{"formula": "ZrSnSe4", "case": "2D sheet", "xc": "PBEsol", "electronic DOS in a window of about ±0.2 eV centered on the Fermi energy [states/eV per atom]": 0.202}
{"formula": "CsKCrO3", "sg": "Cmce, No. 64", "xc": "PBE+U", "formation energy per atom [eV per atom]": -1.95}
{"formula": "inverse perovskite Ba3PbO", "xc": "SevenNet-l3i5 (machine-learned potential)", "atomic volume [Å³ per atom]": 34.3, "expt.": "volume 32.54 Å³/atom (diffraction)"}
{"formula": "CoMnSbO6", "sg": "P42nm, No. 102", "xc": "PBE+U", "magnetic moment per atom [μB per atom]": 0.78}
{"formula": "Al4Sb3Bi", "sg": "P-4m2, No. 115", "xc": "SevenNet-0+D3(BJ) (machine-learned potential)", "Hill-averaged shear modulus G_H [GPa]": 16.40, "aggregate Young's modulus Y (VRH) [GPa]": 44.59, "C11 [GPa]": 76.11, "C12 [GPa]": 37.29, "C13 [GPa]": 44.55, "C33 [GPa]": 70.28}
{"formula": "rock-salt scandium(III) nitride", "xc": "SevenNet-l3i5 (machine-learned potential)", "atomic volume [Å³ per atom]": 11.5, "expt.": "volume 10.94 Å³/atom (diffraction)"}
{"formula": "gadolinium oxysulphide", "sg": "I4/mmm, No. 139", "xc": "PBEsol", "frequency of the lowest Γ-point optical mode (negative values denote imaginary frequencies) [1/cm]": 65.57}
{"formula": "TiSi3O8", "sg": "C2/m", "case": "+2.25% biaxial strain in the (010) plane, other dimensions held", "xc": "PBE", "calculated direct band gap [eV]": 1.840}
{"formula": "YCd4PO4", "sg": "P4/mmm, No. 123", "case": "+1.6% biaxial strain in the (001) plane", "xc": "CHGNet 0.3.0 (machine-learned potential)", "atomic volume [Å³ per atom]": 17.1}
{"formula": "MgCdZnS3", "sg": "P3m1, No. 156", "xc": "PBEsol", "remark": "without LO-TO splitting", "highest Γ-point phonon frequency [1/cm]": 369}
{"formula": "strontium magnesium tetrafluoride", "sg": "Cmc21, No. 36", "xc": "PBE", "remark": "doubtful", "direction-averaged hole mass m_h (harmonic mean) [m₀]": 7.090}
{"formula": "Y2ScAlN4", "sg": "R-3m", "case": "+1.5% biaxial strain in the (10-10) plane", "xc": "r2SCAN", "atomic volume [Å³ per atom]": 12.5}